First-principles data

compound; symmetry; functional; atomic volume [Å^3/atom]; experiment
K2UTaO6; Fm-3m; r2SCAN+U; 14.3; -
monoclinic HfRhZn3; P2_1/m; DFT-r2SCAN; 15.4; -
tetragonal Cr2N; I4_1/amd; DFT-r2SCAN; 11.3; Cr2N (P-31m): volume 9.97 Å³/atom (diffraction)
orthorhombic Sr4GaGe3; Pmm2; DFT-r2SCAN; 29.3; -